Computed values

* Cd2V3O8 (space group C2/m): PBE+U total magnetic moment per atom 0.2 μ_B/atom
* C2 Mo1 Nb1 (space group P4/mmm, #123): PBEsol θD from the mean sound velocity 738.4 K
* O4 V1 W1 (space group Cmmm, #65), spin-paired calculation: PBE DOS near EF (about ±0.4 eV) 0.625 states/eV per atom
* InB4Sb5 (space group Cm): SevenNet-l3i5 (machine-learned potential) lowest zone-centre optic mode frequency (negative when imaginary) 41.78 cm-1
* Mg1 Na1 (space group Pmmn, #59): PBEsol DOS near EF (about ±0.2 eV) 0.444 states/eV per atom
* hcp Ag (space group P63/mmc), +1.5% biaxial strain in the (11-20) plane: r2SCAN (remark: doubtful: the k-mesh, or the interpolation on it, may be too coarse) unit cell dimension c 4.808 angstrom, mean nearest-neighbour distance 2.866 angstrom, shortest Ag nearest-neighbour distance 2.866 angstrom, distance from Ag to its farthest first-shell neighbor 2.936 angstrom; vs observed: unstrained Ag (2H, P63/mmc): c = 4.8 Å
* C6 Mo1 Ta5 (space group C2/m, #12), 20 GPa: PET-OMat-S (machine-learned potential) atomic volume 11 Å^3/atom
* Mn1 Nb1 P1 (space group Pnma, #62), -3% axial strain in the [010] direction: PBE distance from Mn to its farthest first-shell neighbor 2.965 angstrom, mean strain normal to the load axis 1.409 %
* indium monoselenide, two-dimensional crystal, biaxially strained in plane by +4.8%: LDA average electron effective mass 0.16 m_0
* copper manganese tin sulfide (space group I-42m, #121), lattice parameters set to Cu2MnSnSe4 values: PBE total magnetic moment per atom 0.6 μ_B/atom; vs observed: unstrained Cu2MnSnS4 (I-42m): saturation moment per atom 0.5875 μB (in a saturating field, 1.4 K, vibrating-sample magnetometry)
* Sr2N (space group R-3m): r2SCAN (remark: doubtful: it includes the strain energy of another functional's geometry) formation enthalpy -0.7 eV per atom
* ordered Sn0.5Si0.5C (space group P3m1, #156): PET-MAD-S 1.6 (machine-learned potential) stiffness matrix element C44 98.46 GPa